Calculated properties

Mg₂Cd₂Zn₂SO₅ (Cm) by PBE -> average nearest-neighbor distance around O (CN = 4) 2.114 Å, average nearest-neighbor distance around S (CN = 4) 2.334 Å
ScAl₂GaO₆ (R3) by WC -> directionally averaged hole effective mass (harmonic mean) 1.661 m₀
NbW₂ReS₈ (Pmm2), Ta on the W site (site 2 of 2), 1 of 4 replaced by r2SCAN+D3(BJ) -> substitution energy -0.81 eV
Al2GaB3N3As3 (P-62m) by PBE+D3(BJ) -> me* 0.26 m₀
RuCoPtNi(110) surface (P4mm), film 5.6 angstroms in thickness by PBEsol -> electron work function 5.17 eV
β-Ge₃N₄ (P6₃/m) by PET-MAD-S 1.6+D3(BJ) (machine-learned potential) -> E_f -0.24 eV per atom [experiment: Ge3N4 (phase not stated): formation enthalpy -65.3 kJ/mol (298 K)]
NaTi₂O₄ (Fd3̄m) by PBEsol -> electronic density of states near the Fermi level (within about 0.4 eV) 0.328 states/eV per atom
wurtzite InSb(101̄0) surface (P6₃mc), film 4.0 angstroms in thickness by PBEsol -> E_vac − E_VBM 4.85 eV [experiment: InSb (F-43m): ionisation energy 4.8 eV (photoemission threshold)]
CaPd₂Si₂(100) surface (I4/mmm), film 6.2 angstroms in thickness by r²SCAN (remark: doubtful: it includes the strain energy of another functional's geometry) -> surface energy 1.28 J/m²
galena (PbS), (001) surface, film 15.1 angstroms in thickness by r2SCAN+rVV10 -> E_vac − E_VBM 4.40 eV [experiment: PbS (Fm-3m): ionisation energy 5 eV (photoemission threshold)]
α-SnO, free-standing 2D crystal, 1 ML by r²SCAN -> computed VBM–CBM gap 3.38 eV [experiment: SnO (P4/nmm): optical gap 4.2 eV (nanostructure, 1 layer, electron energy-loss onset)]
sinoite (Si₂N₂O), (010) surface, film 5.5 angstroms in thickness by LDA -> average nearest-neighbor distance 1.628 Å, slab thickness between the outermost nuclei 4.191 Å, minimum atomic pair distance r_min 1.606 Å
AgCuAl₂ (R3m) by SevenNet-0 (machine-learned potential) -> E_f -0.05 eV per atom
CeFeCoGe2 (I-4m2), (100) surface, 4.0 Å film by PBE (remark: doubtful) -> electron work function 4.21 eV
Au₅CuSn₆ (R3̄), neutral N in an interstitial position, 24-atom supercell, elemental reference states by r2SCAN+SOC (remark: doubtful: it includes the strain energy of another functional's geometry) -> formation energy E_f 1.72 eV
rutile SnO₂(100) surface (P4₂/mnm), film 12.1 angstroms in thickness by r²SCAN -> E_vac − E_VBM 8.46 eV [experiment: SnO2 (P42/mnm): ionisation energy 8.6 eV]
CSi2 (Fddd) by PET-OMat-S (machine-learned potential) -> atomic volume 13.2 A^3/atom
WMoGeSi₃ (P4mm), Sb on the Ge site, 1 of 4 replaced by PBEsol -> lattice constant a 3.245 Å, lattice parameter c 7.996 Å, mean distance between the dopant and its 10 nearest neighbours 2.738 Å, lattice volume change on a per-atom basis 2.268 %
HfTiO4 (I41/a) by PBE (remark: doubtful: the cell and its end members may not have kept one structure) -> HfO₂–TiO₂ mixing energy (P42/nmc endmembers as reference) -62.88 meV per atom
Sb₂SeTe₂ (R3m), free-standing 2D crystal, 1 ML by r²SCAN (remark: doubtful) -> E_vac − E_VBM 5.57 eV
argutite (GeO₂), (110) surface, film 12.7 angstroms in thickness by PBE -> average nearest-neighbor distance 1.865 Å, slab thickness between the outermost nuclei 12.15 Å, minimum atomic pair distance r_min 1.814 Å
Ge₃Si₃N₈ (R3̄m), neutral missing N atom (next to 3 Ge and 1 Si), calculated in a cell of 28 atoms by PBE -> average outward relaxation of the first-neighbor shell around the defect 0.003 Å, maximum host-atom displacement 0.030 Å
AgInCl₄ (P1̄) by LDA (remark: doubtful) -> directionally averaged hole effective mass (harmonic mean) 2.796 m₀
rhombohedral MoS₂, free-standing 2D crystal, 3L by LDA (remark: doubtful) -> E_vac − E_CBM 4.46 eV [experiment: MoS2 (P63/mmc): electron affinity 4 eV]